First-principles data

formula  symmetry  system  observed  method  net magnetization [μ_B/atom]
Ga1 Ni1 O6 Si2  R3  R3 order with 46% unlike pairs  -  r²SCAN  0.11
europium dicarbide (EuC2)  C2/c  -  EuC2 (I4/mmm): saturation moment per atom = 2.333 μB (magnetization)  HSE12s  2.33
Al2 Co1 Ir1  P4/mmm  -  -  WC  0.04
Co4 Ir2 Mo1 Nb1  Amm2  -  -  AM05  0.12
Fe1 O6 Sb2  P312  -  -  r²SCAN  0.48
Li14Mn2O9  P-3  +1% biaxial strain in the (0001) plane  -  GGA-PBEsol  0.40
Fe3 Pt1  P2/m  -  Fe3 Pt1 (Cu3Au (L1_2) type, ordered, Pm-3m): saturation moment per atom = 2.2 μB (extrapolated to 0 K, magnetization)  AM05  2.11
Co1 Pt4 Zn1  P4/mmm  -  -  GGA-PBEsol  0.44
Al4 Mn1 Ni5  P4/mmm  -  -  LDA  0.40
Fe1 H6 Li1 Na2  P-3m1  -  -  GGA-PBEsol  0.10
plutonium trihydride (PuH3)  P63/mmc  -  -  r²SCAN  1.25
BaVH6  R-3  -  -  LDA  0.14
Bi2 Pr1 Zn3  P-3m1  +1.2% biaxial strain in the (0001) plane  -  r²SCAN  0.43
Ca1 O10 V4  Pmm2  spins ferromagnetic  -  GGA-PBEsol  0.13
TiN  P-6m2  -  -  GGA-PBEsol  0.21
Au1 Mn1 S4 Zr1  Imma  -  -  mBEEF  0.57